DFT results

At the PBEsol level, orthorhombic ordered Ga0.75Al0.25As0.25Sb0.75 (space group Pmm2) (+1.2% biaxial strain in the (100) plane) (remark: without LO-TO splitting) shows an ω_max(Γ) of 324 1/cm.
According to HSE06, tetragonal CdGa2SiN4 (space group I-42m) (at 10 GPa) (remark: without LO-TO splitting) has an ω_max(Γ) of 883 1/cm.
At the HSE06 level, cubic CrGa (space group P213) (remark: not the ground state; doubtful; without LO-TO splitting) shows an ω_max(Γ) of 322 1/cm.
According to GFN1-xTB (tight binding), 2H-niobium disulfide (+1% uniaxial strain along [11-20]) (remark: doubtful: it relaxed to a cell whose proportions differ from the given one's by over 8%; without LO-TO splitting) has an ω_max(Γ) of 349 1/cm. In the lab, unstrained NbS2 (3-layer polytype, R3m) shows a highest zone-centre phonon of 450 cm⁻¹ (Raman spectroscopy).
According to r2SCAN, orthorhombic Mn3Zn2Al (space group Cmmm) (remark: without LO-TO splitting) has an ω_max(Γ) of 311 1/cm.
At the PBEsol level, monoclinic ordered Cd0.6Zn0.4Se0.6S0.2Te0.2 (space group Cm) (+2% uniaxial strain along [010]) (remark: without LO-TO splitting) shows an ω_max(Γ) of 298 1/cm.
According to PET-MAD-S 1.6 (machine-learned potential), monoclinic ordered AgGaS0.5Te1.5 (space group C2) (at 1.5 GPa) (remark: without LO-TO splitting) has an ω_max(Γ) of 319 1/cm.
According to HSE06, La3FeSb (space group P4mm) (remark: without LO-TO splitting) has an ω_max(Γ) of 214 1/cm.